DFT results

PBEsol gives cubic K2AgSbCl6 [Fm-3m] (at 4 GPa) a lowest optical phonon at the zone centre (negative if imaginary) of -80.30 cm⁻¹. LDA predicts that Cd2HgF6 [C2/c] has an energy of formation of -2.28 eV per atom. SCAN predicts that trigonal GePb5 [P3m1] has a density of states within about 0.2 eV of the Fermi level of 0.247 states/eV per atom. PBE predicts that cubic Ta3FeAl2C [Fd-3m] has a net moment of 0.00 μB per atom. rigid-ion Morse (force field) predicts that tetragonal Ca2SnTiO6 [P4/mmm] has a bulk modulus of 167 GPa. PBE gives B3P2Sb [P3m1] a lowest optical phonon at the zone centre (negative if imaginary) of 124.7 cm⁻¹. r2SCAN+rVV10 predicts that WMo3Se8 [Pmm2] (+0.75% biaxial strain in the (010) plane) has a lattice constant a of 3.335 Å, a lattice constant b of 13.07 Å, a lattice constant c of 5.778 Å, a density of 7.277 g/cm³, a mean distance to the nearest neighbour of 2.536 Å and a shortest distance from W to its first shell of neighbours of 2.533 Å. PBEsol gives monoclinic ordered Mg0.125Zn0.875Te [Pm] (uniaxial ε_[100] = +2.4%, ε_⊥ = 0) a mean distance to the nearest neighbour of 2.653 Å, a shortest distance from Mg to its first shell of neighbours of 2.747 Å and a longest distance from Mg to its first shell of neighbours of 2.782 Å. PBE gives trigonal ordered Ga0.5Al0.5P [P3m1] (uniaxial strain ε = +1.5% along [11-20]) a volume of 21.0 Å³ per atom. PBE gives orthorhombic Sr2ZrHfO6 [Pmm2] a density of 6.234 g/cm³, a mean distance to the nearest neighbour of 2.192 Å, a lattice constant a of 4.150 Å, a lattice constant b of 8.304 Å, a lattice constant c of 4.181 Å and a mean distance from the Hf site to its 5 nearest neighbours of 2.065 Å. vdW-DF-cx predicts that a sheet of HfZrTiSe6 (+1.2% biaxial strain in its plane) has an ionization potential of 5.60 eV. PBE+D3(BJ) gives hexagonal TaSSe [P-6m2] a volume of 19.8 Å³ per atom. optB88-vdW predicts that tetragonal Mn3Co3Ni2N2 [P4mm] (remark: doubtful: it includes the strain energy of another functional's geometry) has an energy relative to the P-4m2 order of 19.87 meV/atom. PBEsol predicts that a 2D form of TaAsCl has a lattice constant a of 3.091 Å, a mean distance to the nearest neighbour of 2.571 Å, a height between the outermost atoms of 3.792 Å, a shortest distance from As to its first shell of neighbours of 2.712 Å and a longest distance from As to its first shell of neighbours of 2.712 Å. GFN1-xTB (tight binding) predicts that rhombohedral AlB3N4 [R3m] (at 3 GPa) has a mean electron mass of 1.76 electron masses. SevenNet-l3i5+D3(BJ) (machine-learned potential) gives tetragonal MgTaNbO6 [P-421m] ((100) biaxial strain, ε = -1.5%) a volume of 11.5 Å³ per atom. r2SCAN gives orthorhombic FeSbO4 [F222] ((100) biaxial strain, ε = +0.8%) a net moment of 0.00 μB per atom. PET-MAD-S 1.6 (machine-learned potential) predicts that InVC2 [R3m] has a shear modulus (Hill average) of 44.59 GPa, a Young's modulus (Hill average) of 121.3 GPa, an elastic constant C11 of 229.5 GPa, an elastic constant C12 of 124.6 GPa, an elastic constant C13 of 93.62 GPa and an elastic constant C33 of 221.8 GPa. PBE+D3(BJ) gives trigonal WVS2Se2 [P3m1] a density of states within about 0.2 eV of the Fermi level of 0.294 states/eV per atom, a spin polarisation near the Fermi level of -36.76 % and a largest spin moment on one atom of 0.733 μB. PBE gives orthorhombic ZrSi2O6 [C222] ((010) biaxial strain, ε = +4.5%) a theoretical band gap of 4.69 eV. PBE gives trigonal W3TaFe8 [P3m1] (remark: doubtful) a density of 13.15 g/cm³, a mean distance to the nearest neighbour of 2.457 Å, a lattice constant a of 4.691 Å, a lattice constant c of 7.811 Å and a mean distance from the Ta site to its 16 nearest neighbours of 2.805 Å. PBE+D3 predicts that wurtzite CdSe [P63mc] (-1.5% uniaxial strain along [0001]) has a lowest optical phonon at the zone centre (negative if imaginary) of 27.09 cm⁻¹. PBEsol gives cubic Ag2O an elastic constant C11 of 89.49 GPa, an elastic constant C12 of 87.20 GPa and an elastic constant C44 of -2.13 GPa. In the lab, PbZrO3 (Pbam) shows a volume of 14.27 Å³/atom (100 K, diffraction). PBE+U gives cubic PbZrO3 a volume of 14.7 Å³ per atom. PET-OMat-S (machine-learned potential) gives rhombohedral HfZr4C2N3 [R-3m] (uniaxial strain ε = +1.2% along [0001]) an energy relative to the unstrained cell of 1.887 meV/atom and a uniaxial stress, positive in tension of 4.019 GPa. GFN1-xTB (tight binding) gives HfTi3O8 [P2/m] (+2.4% biaxial strain in the (001) plane) a volume of 10.0 Å³ per atom. MACE-MPA-0 (machine-learned potential) gives trigonal TaRu2Co3 [P3m1] (remark: without LO-TO splitting) a top optical phonon of 249 cm⁻¹. PBE0@PBE predicts that monoclinic ZrWO5 [Pm] ((001) biaxial strain, ε = +1%) has a theoretical smallest direct gap of 3.311 eV. SevenNet-0 (machine-learned potential) predicts that MgCd4Zn3O8 [Pm] has a volume of 14.5 Å³ per atom. LDA predicts that rhombohedral SrSc2ZrO6 [R32] has a volume of 12.1 Å³ per atom. PBEsol predicts that trigonal Ba3SrTa2O9 [P-3m1] ((11-20) biaxial strain, ε = +1.6%) has a theoretical smallest direct gap of 3.508 eV. PBE gives hexagonal TiNbC2 [P-6m2] a density of states within about 0.2 eV of the Fermi level of 0.662 states/eV per atom and a mean Fermi velocity of 2.819 10⁵ m/s.